- C$_7$H$_{11}$NO$_5$ (P-1): vdW-DF3-opt2 theoretical bandgap 2.71 eV
- Ga$_6$AlPSb$_6$ (Imm2), biaxially strained by -1% in the (001) plane: B3LYP+SOC theoretical bandgap 0.99 eV
- C$_6$H$_{10}$O$_6$ (C2), at 4 GPa: evGW0@r²SCAN theoretical bandgap 8.07 eV
- Au8Li (I4/mmm), on the lattice of Pt8Li: HISS theoretical bandgap 0.00 eV
- Sc4IrAu2Zn (R-3m): DFT-LDA theoretical bandgap 0.00 eV
- Ca$_2$GaNbO$_6$ (I4/m): WC theoretical bandgap 3.75 eV
- CsCoC$_4$O$_4$ (I-4), biaxially strained by -0.5% in the (001) plane: HSE06 hybrid DFT theoretical bandgap 5.01 eV
- ordered Cs$_{0.25}$K$_{0.75}$Cl$_2$F (I4/mmm): LAK theoretical bandgap 3.17 eV
- Mg$_3$SnSeTe$_3$ (R3m): DFT-LDA (remark: doubtful: the gap is so narrow that the bands may be crossed or inverted) theoretical bandgap 0.11 eV
- Hf$_5$Rh (C2/m): PBEsol+DMFT theoretical bandgap 0.00 eV
- W$_2$IrRh$_3$Al$_2$ (Fmm2): HSE06 hybrid DFT theoretical bandgap 0.00 eV
- C$_{14}$H$_{10}$Br$_2$ (P2$_1$/c), at 1 GPa: HSE06+D3 theoretical bandgap 4.54 eV
- C$_{16}$H$_6$F$_4$N$_2$O$_2$ (P2$_1$/c), at 2 GPa: HISS theoretical bandgap 1.85 eV
- ordered Hg$_{0.25}$Zn$_{0.75}$S (P3m1), biaxially strained by -1% in the (0001) plane: evGW0@r²SCAN theoretical bandgap 2.01 eV
- Ni$_9$BiSb$_2$O$_3$ (P-3m1), [0001], [1-100] shear strain component = +2.4%: r2SCAN meta-GGA theoretical bandgap 0.00 eV
- FeSi-type PtAl, -0.8% axial strain in the [001] direction: HSE06 hybrid DFT theoretical bandgap 0.00 eV; vs measured: unstrained PtAl (P213): band gap 0 eV (a metal, no gap)